Formula, Space group, Case, Method, Remark, Result, measured
SnSb2Te4, -, sheet, DFT (PBE), -, ionization energy 4.97 eV, -
titanium(IV) oxide-II, #60, -, DFT (PBE), -, volume 10.5 Å³ per atom, TiO2 (P42/mnm): volume = 10.39 Å³/atom (diffraction)
Sc2AlIn3N6, #8, -, DFT (PBEsol), -, volume 14.1 Å³ per atom, -
ZrSeS2, #6, "two-dimensional (2D) nanosheet, 1 layer", r2SCAN+D3(BJ), -, formation energy -1.36 eV per atom, -
ZrSeTe, P-3m1, "N substituting for Se, 1 in 8", PBE+D3(BJ), -, density of states within about 0.4 eV of the Fermi level 0.272 states/eV per atom, -
Ba2SnO4 (dibarium stannate), -, "(001) slab, about 13 Å thick", DFT (PBEsol), -, electron affinity 1.30 eV, -
SrAuSi3, I4mm, "As substituting for Si (5-fold site), 1 in 15", r2SCAN+D3(BJ), doubtful: it includes the strain energy of another functional's geometry, substitution energy -0.08 eV, -
oP10-iron tetraboride, -, -, DFT-LDA, -, density of states within about 0.2 eV of the Fermi level 0.366 states/eV per atom, -
ilmenite-type nickel titanium trioxide, -, "(0001)-oriented surface, 13.6 Å film", r2SCAN meta-GGA, not the ground state, ionization energy 7.47 eV, -
Cr2Br3Cl3, -, sheet, PBE+rVV10L+U, doubtful, ionization energy 6.94 eV, -
CuSn3O4, #99, -, DFT-LDA, -, density of states within about 0.4 eV of the Fermi level 0.212 states/eV per atom, -
Cd5MgS5Se, #157, "(10-10)-oriented surface, 18.6 Å film", r2SCAN meta-GGA, -, mean distance to the nearest neighbour 2.496 Å; distance between the film's outermost nuclei 17.05 Å; shortest distance between two atoms 2.422 Å, -
Fe4SeTe3, #42, -, DFT-LDA, -, density of states within about 0.4 eV of the Fermi level 0.889 states/eV per atom; spin polarisation near the Fermi level -6.08 %; largest spin moment on one atom 1.774 μB, -
SiGeO4, #65, "(100)-oriented surface, 6.1 Å film", optB88-vdW, doubtful: it includes the strain energy of another functional's geometry, surface energy 1.24 J/m², -
CoCuTe4, #14, -, vdW-DF, -, density of states within about 0.4 eV of the Fermi level 0.400 states/eV per atom, -
rhombohedral sodium metaniobate, #161, "(11-20)-oriented surface, 5.5 Å film", DFT-LDA, -, electron affinity 2.69 eV, -
MoCrC2, #164, "(10-10)-oriented surface, 4.9 Å film", DFT (PBEsol), doubtful, mean distance to the nearest neighbour 1.991 Å; distance between the film's outermost nuclei 3.539 Å; shortest distance between two atoms 1.945 Å, -
MgRuSn4, #140, "point defect Zn_Mg, 1 in 4", rVV10, doubtful, density of states within about 0.4 eV of the Fermi level 0.248 states/eV per atom, -
In2PBr, #31, "(100)-oriented surface, 8.3 Å film", PBEsol+D3(BJ), -, surface energy 0.39 J/m², -
Zn2HgSeTe2, #156, "point defect Zn_Hg⁰, 24-atom cell", HSEsol, -, calculated widest gap near the Fermi level 0.740 eV; calculated gap between filled and empty levels 0.740 eV, -
ZrSiC2, #186, "(10-10)-oriented surface, 8.5 Å film", PET-MAD-S 1.6 (machine-learned potential), -, surface energy 1.26 J/m², -
beta-disilver selenide, -, -, MACE-MPA-0+D3(BJ) (machine-learned potential), -, volume 19.5 Å³ per atom, volume = 19.80 Å³/atom (diffraction)
TaNbC, P3m1, "Pb substituting for Ta, 16.7% Pb", DFT (PBEsol), -, lattice constant a 3.115 Å; lattice constant c 5.026 Å; mean distance from the doped site to its 3 nearest neighbours 2.603 Å; change in volume per atom 2.704 %, -
TiGeSi, #43, -, DFT (PBE), -, volume 15.2 Å³ per atom, -